In experiments on RbNiF3 (6H hexagonal perovskite, P63/mmc), the saturation moment per atom is 0.152 μB (4.2 K). hexagonal rubidium nickel fluoride in P63/mmc was studied in r²SCAN+U (remark: the magnetic order is undecided), where its maximum atomic magnetic moment μ_max equals 1.73 μ_B, its magnetisation μ0M equals 0.30 T and its energy advantage of parallel spin alignment over the best alternative arrangement equals -0.1 meV per magnetic atom. CrCoNiGa in F-43m was studied in DFT-PBE, where its mass per unit volume equals 8.23 g/cm³, its formation energy with respect to competing phases equals 89 meV/atom, its cohesive energy equals 4.24 eV per atom and its density of states at the Fermi energy equals 0.57 per eV per atom. When BaAl4S7 (Pmn21) is measured, the volume is 22.61 Å³/atom (293 K, diffraction). BaAl4S7 in Pmn21 was studied in r²SCANh, where its mean atomic volume equals 22.9 Å^3/atom. Experiment gives Cu2FeSnSe4 (stannite, I-42m) an optical gap of 1.18 eV (approximate, film grown at 400 C, UV-visible spectrophotometry). stannite-type CFTSe was studied in DFT-PBE, where its calculated energy band gap equals 0.00 eV.